DFT results

r²SCAN+U gives V₂O₃ (vanadium trioxide) (C2/c) (remark: not an altermagnet) a spin polarisation of a current along its best direction of 0.00 %, a largest altermagnetic splitting of 0.00 eV and a mean altermagnetic splitting of 0.000 eV.
r²SCAN gives Na₂MgGeO₄ (Pc) a bulk modulus of 75 GPa.
r²SCAN predicts that a (110)-oriented surface of indium gallium oxide (InGa₇O₁₂) (P1̄) has a surface energy of 0.61 J/m2.
In experiments on Pt2Si (I4/mmm), the volume is 15.49 Å³/atom (diffraction). r²SCAN gives Pt2Si (I4/mmm) a volume of 15.4 Å³/atom.
G0W0 with the Bethe-Salpeter equation (from r²SCAN) predicts that magnesium zinc oxide (Mg₄ZnO₅) (I4/m) has an energy of the lowest direct exciton by G0W0 and the Bethe-Salpeter equation of 6.53 eV and a calculated binding energy of the exciton that the optical gap counts of 0.40 eV.
Experiment gives MnN (theta-MnN, tetragonally distorted NaCl type, I4/mmm) an ordered moment of 3.3 μB (for Mn, 300 K, neutron powder diffraction). r²SCAN gives MnN (manganese mononitride) (F4̄3m) a largest atomic moment of 2.84 μB, a magnetisation of 0.00 T, a size of the spin polarisation at Fermi level of 0.00 % and a lead of parallel spins over the best other order of -151 meV per magnetic atom.
In experiments on Hg3Se2Cl2 (I213), the band gap is 3.2 eV (diffuse reflectance). GW (G₀W₀@HSE06) gives Hg₃Se₂Cl₂ (I2₁3) a calculated band gap of 3.52 eV.
r²SCAN gives intermetallic MoMnPt₆ (P4/mmm) a formation energy of -0.40 eV/atom.
HSE06 gives perovskite sodium magnesium hydride a calculated least direct gap of 4.53 eV.
r²SCAN+rVV10 gives calcium lanthanum telluride (CaLa₂Te₄) (I4̄2d) a volume of 32.0 Å³/atom.
r²SCAN gives Ti8N5 (R-3m) a shear modulus of 99 GPa and a Young's modulus of 258 GPa.
HSE06 predicts that barium aluminum selenide (BaAl₄Se₇) (Pc) has a calculated least direct gap of 3.40 eV.
AFQMC on cohesion (against r²SCAN) predicts that Na₂HgGeSe₄ (I4̄2m) has a correction by AFQMC to the cohesive energy of 0.08 eV per atom.
In the lab, SrCa(CO3)2 (Pmc21) shows a volume of 12.24 Å³/atom (diffraction). r²SCAN+rVV10 predicts that SrCa(CO₃)₂ (Pmc2₁) has a volume of 12.1 Å³/atom.
r²SCAN gives a (210)-oriented Heusler Co₂ZrSn surface a work function of 3.88 eV.
r²SCAN disordered spins gives scandium manganese boride (ScMn₂B₂) (I4/mmm) (transition: Néel) a mean-field Néel temperature from disordered spins of 1574 K.